Simulation summary

GGA-PBE predicts that barium zirconium borate in #148 has a volume per atom of 13 Å3/atom. In experiments on BaZr(BO3)2 (R3c), the volume is 13.07 Å³/atom (diffraction).
r²SCAN gives FeCoAs2 in P21/m a volume per atom of 13 Å3/atom.
HSE gives TaNbS$_2$Cl$_6$ in #9 a calculated minimum vertical gap between the valence and conduction bands of 2.04 eV.
r²SCAN predicts that Ca2YN2 in P-3m1 has a D$_{calc}$ of 3.21 g/cc, an energy relative to competing phases of 143 meV/atom, a cohesive energy per atom of 4.75 eV atom⁻¹ and a total DOS at the Fermi energy of 0.23 per eV per atom.
r²SCAN+rVV10 gives Na$_2$FeF$_4$ in #8 a calculated minimum vertical gap between the valence and conduction bands of 1.18 eV.
r²SCAN gives TiCoRuGa in F-43m a volume per atom of 13 Å3/atom.
r²SCAN gives Pd$_5$InP in #123 a volume per atom of 16 Å3/atom.
r²SCAN gives AgCuF$_4$ in #14 a transport spin polarization for the optimal current direction of 0.0 %, a largest altermagnetic band splitting of 0.00 eV, an average altermagnetic (AM) splitting of opposite-spin bands of 0.000 eV and a stabilization energy of the best altermagnetic state over the best non-altermagnetic state of -6.7 meV per magnetic atom.
r²SCAN predicts that Li2Fe11Pd3N4 in Pmmm has a formation enthalpy of -0.2 eV atom⁻¹.
r²SCAN gives Lu2GeO5 in C2/c a volume per atom of 14 Å3/atom.
r²SCAN gives Mg2Ni6BH in P4/mmm a D$_{calc}$ of 6.62 g/cc, an energy relative to competing phases of 21 meV/atom, a cohesive energy per atom of 4.21 eV atom⁻¹ and a total DOS at the Fermi energy of 0.08 per eV per atom.
r²SCAN predicts that MnFeNi$_2$ in #123 has a F$_2$ uptake by weight in the first reaction step of 14.3 %.
r²SCAN predicts that disodium sulfide in #189 has a magnetic moment per atom of 0.0 μB per atom.
r²SCAN predicts that lithium monoarsenide in #14 has a calculated energy gap of 0.7 eV.
r²SCAN predicts that Ag2TeI4 in P42/mnm has a formation enthalpy of -0.2 eV atom⁻¹.
r²SCAN gives Ti3Rh3As2Te in Imm2 a maximum on-site magnetic moment of 0.44 μB, a net magnetization of 0.07 T, an absolute value of the spin polarization at E$_F$ of 98 % and an energy of the lowest non-ferromagnetic order relative to the ferromagnetic state of 5 meV per magnetic atom.
r²SCAN+D4 gives Y$_2$CdSeS$_3$ in #166 a magnetic moment per atom of 0.0 μB per atom.
r²SCAN gives LiRhGeO$_4$ in #74 a formation enthalpy of -1.7 eV atom⁻¹.
GGA-PBE gives ReTcB$_4$ in #59 (compare: mixture) a DFT-PBE atomic volume of 9.10 Å3/atom and a PBE formation energy of -0.444 eV atom⁻¹.
HSE gives zinc-blende InP in F-43m a calculated minimum vertical gap between the valence and conduction bands of 1.42 eV. As measured, it has a band gap of 1.34 eV (zinc blende, 300 K).
r²SCAN predicts that sodium lanthanum oxide in #141 has an electronic dielectric permittivity ε$_{el}$ (r2SCAN meta-GGA) of 3.65.
r²SCAN+rVV10 predicts that PtTaTe$_5$ in #63 has a formation enthalpy of -0.4 eV atom⁻¹.
r²SCAN gives KIr$_4$Ge$_2$ in #65 (no spin) a D$_{calc}$ of 11.74 g/cc, a cohesive energy per atom of 5.41 eV atom⁻¹ and a total DOS at the Fermi energy of 0.778 per eV per atom.
r²SCAN predicts that CeRh$_2$B$_2$ in #70 has a D$_{calc}$ of 8.24 g/cc, an energy relative to competing phases of 21 meV/atom, a cohesive energy per atom of 6.18 eV atom⁻¹ and a total DOS at the Fermi energy of 0.46 per eV per atom.
GGA-PBE predicts that LuPt in #194 has a magnetic moment per atom of 0.0 μB per atom.
r²SCAN+U gives Mn2O3(OH) in P21 a maximum on-site magnetic moment of 3.20 μB, a net magnetization of 1.33 T, an absolute value of the spin polarization at E$_F$ of 100 % and an energy of the lowest non-ferromagnetic order relative to the ferromagnetic state of 43 meV per magnetic atom.
DD-r²SCANH with spin-orbit coupling predicts that Th(SO$_4$)$_2$ in #87 has a calculated energy gap of 9.6 eV.
r²SCAN gives CsGeH$_3$ in #11 a calculated energy gap of 2.6 eV.
HSE predicts that Cs3TlF4 in I4/mmm has a calculated minimum vertical gap between the valence and conduction bands of 5.38 eV.
PET-OMat, Reuss's bound at 300 K (on a structure that the potential relaxed and DFT didn't) predicts that zircon-type yttrium chromate(V) has a Reuss-averaged bulk modulus B$_R$ at 300 K (ML potential) of 114 GPa. When it is measured, the bulk modulus is 136 GPa (zircon, powder, 300 K, high-pressure XRD).
PBEsol+DMFT at 600 K, paramagnetic gives Lu$_2$MnS$_4$ in #227 (double counting: following, kelvin: 600) a DMFT-calculated electronic gap of the paramagnet of 2.2 eV, a maximum persistent local magnetic moment along one axis in the paramagnetic state (DMFT) of 4.8 μB and a largest equal-time local moment along one axis in DMFT of 4.80 μB.
r²SCAN gives Pb$_3$WO$_6$ in #14 a formation enthalpy of -1.7 eV atom⁻¹.